Q: What does r2SCAN+rVV10 give for hexagonal AuSrSb (P-6m2)?
A: The volume is 28.1 Å³ per atom.
In experiments on AuSrSb (P63/mmc), the volume is 27.40 Å³/atom (diffraction).